Computed values

Formula & Space group & System & lab value & Theory & Remark & Result \\
\hline
Hf3Nb2Cr3N8 & Pm & - & - & r²SCAN & - & density of states within about 0.4 eV of the Fermi level 0.236 states/eV per atom; spin polarisation near the Fermi level -25.87 %; largest spin moment on one atom 2.229 μB \\
gallium monosulfide & P6_3mc & - & GaS (P63/mmc): volume 21.57 Å³/atom (diffraction) & PBE+D3 & - & volume 22.2 Å³/atom \\
CoCeCaO4 & Aem2 & - & - & PBEsol & - & net moment 0.13 μB/atom \\
NiSi & Pmmn & at 12 GPa & NiSi (Pnma) at ambient pressure: volume 12.09 Å³/atom (diffraction) & PBEsol & - & volume 10.7 Å³/atom \\
beta-platinous iodide & - & +4.5% [100]/[010] shear strain & - & LDA & - & energy relative to the unstrained cell 5.601 meV/atom; shear stress 1.407 GPa \\
gallium monoselenide & - & 2D slab, biaxial strain ε_∥ = +2.25% & - & vdW-DF2 & without LO-TO splitting & top optical phonon 269 cm-1 \\
SnGeSi & Imm2 & +1.6% biaxial strain in the (100) plane, other dimensions held & - & r²SCAN & - & mean distance to the nearest neighbour 2.512 Å; shortest distance from Sn to its first shell of neighbours 2.628 Å; longest distance from Sn to its first shell of neighbours 2.779 Å \\
TiTa5C3Si3 & Cm & (001) biaxial strain, ε = -1.5% & - & PBEsol & - & lattice constant a 19.06 Å; lattice constant b 3.081 Å; lattice constant c 5.618 Å; density 11.06 g/cm³; mean distance to the nearest neighbour 2.227 Å; shortest distance from C to its first shell of neighbours 2.072 Å \\
Zn8Cd2S8TeSe & Pm & uniaxial strain ∥ [100]: -1.5% & - & PBEsol & - & mean electron mass 0.14 m_e \\
OsMoSe2Te2 & P2/m & - & - & MACE-MPA-0 (machine-learned potential) & - & lowest optical phonon at the zone centre (negative if imaginary) 54.35 cm⁻¹ \\
NbVSe4 & Cmmm & (001) biaxial strain, ε = -2% & - & PBEsol & - & longest distance from V to its first shell of neighbours 2.435 Å; strain normal to the (001) plane 1.741 % \\
gold & - & - & bulk modulus 167 GPa (fcc, ultrasonic) & TPSS & - & bulk modulus 177 GPa \\
Al2B3N4P & Imm2 & - & - & PBE+D3 & - & mean electron mass 0.52 m_e \\
GaAl2LuO6 & R3 & lattice parameters set to ScAl2GaO6 values & - & LDA & - & calculated smallest direct gap 4.457 eV \\
aluminium oxide & R3m & (0001) biaxial strain, ε_∥ = +1.5%, ε_⊥ = 0 & unstrained Al2O3 (α (sapphire), R-3c): band gap 8.8 eV & GW (G0W0@PBE) & - & calculated band gap 6.30 eV \\
Nb2Pd3Te8 & Pbam & - & - & optB88-vdW & doubtful: the gap is so narrow that the bands may be inverted & mean electron mass 0.45 m_e \\
Al5Ga3 & C2/m & - & - & PET-OMAD-S (machine-learned potential) & doubtful; without LO-TO splitting & top optical phonon 307 cm-1 \\
GeSb2Se4 & - & 2D slab, in-plane uniaxial ε = -2%, ⊥ shortest lattice translation & - & r²SCAN & doubtful & ionization energy 4.90 eV \\
NiFeO2 & C2/m & (100) biaxial strain, ε_∥ = +2%, ε_⊥ = 0 & - & PBE & - & mean distance to the nearest neighbour 2.107 Å; shortest distance from O to its first shell of neighbours 2.098 Å; longest distance from O to its first shell of neighbours 2.188 Å \\
V2BiYO8 & I-4m2 & (110) biaxial strain, ε = +3% & unstrained Bi0.5Y0.5VO4 (alloy, I41/amd): band gap 2.7 eV (diffuse reflectance onset) & HSE06 & - & calculated smallest direct gap 4.259 eV \\
Ge4S2SeTe & Pm & (001) biaxial strain, ε_∥ = +2%, ε_⊥ = 0 & - & PBE0@PBE & - & calculated band gap 1.88 eV \\
Fe2SbBr & R-3m & - & - & AM05 & - & density of states within about 0.2 eV of the Fermi level 1.501 states/eV per atom; mean Fermi velocity 1.854 10⁵ m/s; spin polarisation near the Fermi level -63.46 %; largest spin moment on one atom 2.453 μB \\
1T-SnSSe & - & (0001) biaxial strain, ε = +0.75% & - & PET-MAD-S 1.6+D3(BJ) (machine-learned potential) & - & energy relative to the unstrained cell 1.236 meV/atom; mean in-plane stress, positive in tension 1.072 GPa \\
hafnium(IV) silicate & P-4m2 & - & HfSiO4 (I41/amd): volume 10.73 Å³/atom (diffraction) & PBE & - & volume 10.4 Å³/atom \\